Calculated properties

crystal & symmetry & system & measured & theory & remark & result \\
\hline
NbVN₂ & P3m1 & - & - & DFT-PBE & - & calculated bandgap 0.00 eV \\
NbCoO₄ & Cmmm & at 15 GPa & NbCoO4 (C2/m) at ambient pressure: volume = 11.76 Å³/atom (diffraction) & CHGNet 0.3.0 (machine-learned potential) & - & volume 9.9 Å³ per atom \\
ruthenium diselenide & Pnnm & - & - & PET-OMat-S (machine-learned potential) & - & lowest q = 0 optical phonon frequency ν_opt (minus sign if imaginary) 125.6 cm⁻¹ \\
MgGeO₂ & P4/nmm & - & - & rev-vdW-DF2 & - & mh* (harmonic average over directions) 1.153 m_0 \\
MgZnF4 & Cmmm & -1.6% uniaxial strain along [010] & - & DFT (LDA) & - & energy relative to the unstrained structure 1.934 meV per atom; uniaxial stress (+ tensile, − compressive) -3.165 GPa \\
ZnHgCuCr & P4mm & at 8 GPa & - & DFT-PBEsol & - & calculated bandgap 0.00 eV \\
Al₄P₃As & I4̄2m & - & - & HSE06@PBE & - & calculated minimum vertical band gap 2.223 eV \\
PtCoPd₂Ge₄ & Pm & - & - & DFT-PBEsol & - & crystallographic density Dx 10.42 g/cc; average nearest-neighbour interatomic distance 2.419 Å; a 5.607 Å; lattice constant b 3.522 Å; c 6.109 Å; interaxial angle β in the conventional cell 90.16 degrees \\
Ag2CeAs2 & P-3m1 & - & - & PBEsol+D3(BJ) & - & calculated minimum vertical band gap 0.474 eV \\
Co₂VTiSi₂ & Pmn2₁ & +0.75% isotropic strain within the (001) plane & - & DFT-r2SCAN & - & near-Fermi-level density of states (DOS, window half-width ≈ 0.4 eV) 0.706 states/eV per atom; energy relative to the unstrained structure 1.590 meV per atom; average in-plane stress (σxx + σyy)/2 (tensile > 0) 2.706 GPa \\
Al₃TiN₄ & P4̄3m & - & - & DFT-PBEsol & - & magnetic moment per atom 0.04 μB/atom \\
MgCdPb2O4 & I4mm & -0.8% biaxial strain in the (001) plane & - & r²SCAN+rVV10 & - & effective mass of electrons 0.38 m_0 \\
MgCdSSe & P3m1 & - & - & vdW-DF-cx & - & lowest q = 0 optical phonon frequency ν_opt (minus sign if imaginary) 55.90 cm⁻¹ \\
Al₃CuNi₄ & P4/mmm & - & - & DFT-PBE & - & near-Fermi-level density of states (DOS, window half-width ≈ 0.2 eV) 0.511 states/eV per atom \\
gallium antimonate & P3₁21 & constrained to the GaAsO₄ lattice & - & DFT (LDA) & - & calculated bandgap 1.93 eV \\
HfSiC₂ & P3m1 & - & - & DFT-PBE & doubtful & effective mass of electrons 0.71 m_0 \\
rock-salt cadmium telluride & Fm3̄m & - & CdTe (F-43m): band gap = 1.56 eV (bulk) & vdW-DF-cx & - & calculated bandgap 0.00 eV \\
Al₂Ga₂N₃P & Cm & +3.6% strain along the [010] axis, no transverse cell relaxation & - & MACE-MPA-0 (machine-learned potential) & - & energy relative to the unstrained structure 10.34 meV per atom; uniaxial stress (+ tensile, − compressive) 6.690 GPa \\
Ba2ZrTiO6 & Fm-3m & - & Ba2ZrTiO6 (alloy, Pm-3m): band gap = 3.3 eV (diffuse reflectance) & DFT-PBEsol & - & calculated bandgap 2.30 eV \\
Al₄Ga₄NP₇ & Cm & - & - & DFT-r2SCAN & doubtful: it includes the strain energy of another functional's geometry & ΔEf -0.58 eV per atom \\
Ti₂ZrHfO₈ & C222 & under uniaxial strain of -1.6% in the [001] direction & - & DFT-PBE & doubtful & mh* (harmonic average over directions) 2.755 m_0 \\
Al₃BN₄ & P3m1 & - & - & DFT-PBEsol & - & calculated bandgap 4.26 eV \\
SnVS₄ & P2/m & under uniaxial strain of -0.8% in the [001] direction & - & PBE+D3(BJ) & - & a 5.437 Å; lattice constant b 3.447 Å; c 6.218 Å; crystallographic density Dx 4.245 g/cc; average nearest-neighbour interatomic distance 2.405 Å; distance from vanadium to the closest atom in its first coordination shell 2.362 Å \\
AlSc₂N₃ & Immm & - & - & DFT (LDA) & - & volume 10.0 Å³ per atom \\
AlInPSb & P4̄m2 & - & - & SevenNet-l3i5 (machine-learned potential) & - & Hill-averaged shear modulus GH 23.58 GPa; E_Hill 61.22 GPa; C11 85.10 GPa; C12 28.21 GPa; C13 38.64 GPa; C33 73.58 GPa \\
BiPb₃Sb₅Te₁₂ & - & 2D sheet & - & PET-OMat-S (machine-learned potential) & - & ΔEf -0.21 eV per atom \\
CrVW₂N₄ & Pmm2 & under uniaxial strain of +1% in the [100] direction & - & MACE-MPA-0 (machine-learned potential) & - & energy relative to the unstrained structure 1.258 meV per atom; uniaxial stress (+ tensile, − compressive) 4.283 GPa \\
CrVTaC & P3̄m1 & at 6 GPa & - & DFT (LDA) & - & near-Fermi-level density of states (DOS, window half-width ≈ 0.2 eV) 0.701 states/eV per atom \\
Pt₄ZrY & F4̄3m & - & - & optB86b-vdW & - & near-Fermi-level density of states (DOS, window half-width ≈ 0.2 eV) 0.624 states/eV per atom \\
Sn₅Pb₅S₆Te₄ & Cm & - & - & PET-OMAD-S (machine-learned potential) & - & volume 27.9 Å³ per atom \\
La2TiMnO6 & Fm-3m & - & - & DFT (LDA) & - & volume 11.0 Å³ per atom \\
body-centered cubic tungsten & - & - & volume = 15.85 Å³/atom (298 K, diffraction) & DFT-PBE & - & volume 16.1 Å³ per atom \\